First-principles data

HfSiC2 (space group P6_3mc, hexagonal), +0.8% biaxial strain in the (0001) plane, indexed on the ordered cell | PBEsol | lattice constant a 3.369 Å | lattice constant c 10.65 Å
Cd2Zn3SeTe4 (space group Cm, monoclinic), neutral vacancy on the tellurium sublattice (VTe) (site 4 of 4), periodic cell with 30 atoms | LDA | theoretical widest gap near the Fermi level 0.769 eV | theoretical gap between filled and empty levels 0.769 eV
FePtNi (space group Imm2, orthorhombic), (100) slab, thickness t = 5.4 Å | PBE | work function 4.57 eV
ordered Cd0.5Zn0.5O (space group R3m, rhombohedral), (11-20) slab, thickness t = 6.9 Å | PBEsol | theoretical band gap 1.04 eV
face-centered cubic platinum | PBEsol | volume 15.0 Å³/atom; vs expt.: volume 15.08 Å³/atom (diffraction)
orthorhombic NiGe (space group Pnma), (001) surface, 8.6 Å film | PBE (remark: doubtful: it includes the strain energy of another functional's geometry) | surface energy 1.40 J/m2
ordered Hf0.5Zr0.5C (space group P4/mmm, tetragonal), (110) slab, thickness t = 7.0 Å | PW91 (remark: doubtful: it includes the strain energy of another functional's geometry) | surface energy 1.66 J/m2
Ru3RhAl4 (space group Im-3m, cubic) | PET-MAD-S 1.6 (machine-learned potential) | bulk modulus 200 GPa